At the GGA-PBE level, hexagonal cadmium(II) telluride in P6$_{3}$mc, no. 186 (remark: without LO-TO splitting) shows an ω$_{max}$(Γ) of 138 cm⁻¹. Experiment gives CdTe (F-43m) a highest zone-centre phonon of 141 cm⁻¹ (Raman scattering).
At the LAK level, Hf$_{2}$Ta$_{3}$C$_{5}$ in I4/mmm, no. 139 shows an electronic DOS in a window of about ±0.2 eV centered on the Fermi energy of 0.246 states/eV per atom.
According to GFN1-xTB (tight binding), Si$_{5}$C$_{3}$Ge$_{2}$ in I$\bar{4}$m2, no. 119 (-1.6% biaxial strain parallel to (001)) has an electronic DOS in a window of about ±0.2 eV centered on the Fermi energy of 0.067 states/eV per atom and a mean in-plane stress σ$_{∥}$ (positive = tensile) of -3.881 GPa.
According to CHGNet 0.3.0 (machine-learned potential), Cd$_{4}$YPO$_{4}$ in P4/mmm, no. 123 has an average volume per atom of 16.8 A^3/atom.
According to GGA-PBEsol, ZrHfN$_{2}$ in P4/mmm, no. 123 (-1% biaxial strain parallel to (001)) has a calculated band-gap energy of 0.00 eV.
According to WC, CuAg$_{2}$Co in Pmm2, no. 25 (remark: doubtful: it includes the strain energy of another functional's geometry) has an enthalpy of formation of 0.33 eV atom⁻¹.
According to GGA-PBE, SnSiGe$_{2}$ in P$\bar{4}$m2, no. 115 (uniaxially strained by -1% along [100]) has an E(ε) − E(0) of 0.781 meV per atom and a uniaxial stress σ (positive in tension) of -0.988 GPa.
At the GGA-PBE level, Ba2NbTiO6 in P4/mmm shows an electronic DOS in a window of about ±0.2 eV centered on the Fermi energy of 0.221 states/eV per atom.
At the GGA-PBEsol level, SnZn$_{4}$SiO$_{8}$ in I$\bar{4}$, no. 82 shows a calculated band-gap energy of 1.74 eV.
According to MACE-MPA-0 (machine-learned potential), ZnCaO$_{2}$ in P3m1, no. 156 has an elastic tensor component C$_{44}$ of 23.74 GPa, a Poisson's ratio (Hill) of 0.380, a longitudinal sound velocity v$_{l}$ (polycrystalline) of 5.671 km s⁻¹, an isotropic aggregate V$_{S}$ of 2.498 km s⁻¹ and an elastic Debye temperature θ$_{D}$ of 338.9 K.
At the GGA-PBEsol level, yttrium sesquioxide (Y$_{2}$O$_{3}$) in P$\bar{4}$2$_{1}$c, no. 114 (+2.4% biaxial strain parallel to (110)) shows a calculated band-gap energy of 3.32 eV. In the lab, unstrained Y2O3 (Ia-3) shows a band gap of 5.6 eV (approximate).
According to HSE06@PBE, diberyllium carbide (Be$_{2}$C) in Fm$\bar{3}$m, no. 225 has a calculated band-gap energy of 1.91 eV.
At the r²SCAN level, Ta in Im-3m (at 4 GPa) shows an average volume per atom of 17.8 A^3/atom. Experiment gives Ta (Im-3m) at ambient pressure a volume of 18.01 Å³/atom (diffraction).
According to GLLB-SC, Sn5Ge3O8 in Cm (at 1 GPa) has a calculated band-gap energy of 2.47 eV.
At the GGA-PBE level, silicon(IV) oxide (SiO$_{2}$) in P6$_{2}$22, no. 180 (+1.6% biaxial strain in (10$\bar{1}$0), no Poisson relaxation) shows an avg. NN distance r$_{NN}$ of 1.635 angstrom, a minimum distance from Si to its nearest neighbors of 1.634 angstrom and a longest Si–neighbour distance in the first coordination sphere of 1.638 angstrom.
According to GGA-PBEsol, LiCsSe$_{2}$ in P6$_{3}$/mmc, no. 194 has a crystallographic density D$_{x}$ of 4.037 g/cm³, an avg. NN distance r$_{NN}$ of 2.891 angstrom, a unit cell dimension a of 5.395 angstrom, a lattice constant c of 9.718 angstrom and a mean distance between the cesium site and the 6 closest atoms of 3.345 angstrom.